We ran r²SCAN on AuInCr₄S₈ [F-43m, cubic] (remark: doubtful: it includes the strain energy of another functional's geometry) and found that its ΔH_f is -0.93 eV per atom. We ran GGA-PBEsol on a 2D slab of WTe₂ (biaxial in-plane strain ε = -1%) and found that its E_vac − E_CBM is 3.49 eV. When kyanite (Al₂SiO₅) (ε_[001] = -1.5%, uniaxial) is calculated with GGA-PBEsol, the hole effective mass (harmonic mean over directions) is 2.450 m_0, the E(ε) − E(0) is 2.091 meV/atom and the applied uniaxial stress (σ > 0 for tension) is -4.546 GPa. When a 2D slab of FeGaO₂Cl₂ is calculated with DFT-LDA (remark: doubtful), the E_vac − E_VBM is 6.75 eV. When PtPd₂NiSi₄ [P4mm, tetragonal] is calculated with MACE-MPA-0 (machine-learned potential), the elastic stiffness constant C44 is 69.34 GPa, the ν_VRH is 0.337, the polycrystalline longitudinal sound velocity is 5.336 km/s, the polycrystalline transverse sound velocity is 2.648 km/s and the elastic-constant Debye temperature T_D is 370.0 K. When Ag₃Ti₅ [Amm2, orthorhombic] is calculated with GGA-PBEsol, the atomic volume is 16.4 Å³ per atom. We ran GGA-PBEsol on SbAlPAs [P3m1, trigonal] and found that its atomic volume is 26.7 Å³ per atom. When HfGeO₄ [P-42₁m, tetragonal] is calculated with MACE-MPA-0 (machine-learned potential), the incompressibility is 187 GPa. In the lab, HfGeO4 (I41/a) shows a bulk modulus of 242 GPa (high-pressure angle-dispersive powder X-ray diffraction).